Benchmark for KBiP2S6 (P21)

Band gap
- calculated, DD-r2SCANH with spin-orbit coupling: 2.79 eV
- calculated, G0W0 with spin-orbit coupling: 2.78 eV
- calculated, PBE: 2.23 eV
- calculated, r2SCAN+rVV10: 2.51 eV
- calculated, r2SCAN: 2.53 eV
- calculated, HSE06: 3.06 eV
- experiment: 2.3 eV (optical gap, give or take 0.1, at room temperature, by diffuse reflectance, on a powder)

Volume
- calculated, PBE: 26.17 Å³/atom
- calculated, r2SCAN: 25.09 Å³/atom
- calculated, r2SCAN+rVV10: 23.92 Å³/atom
- experiment: 24.25 Å³/atom (293 K, diffraction)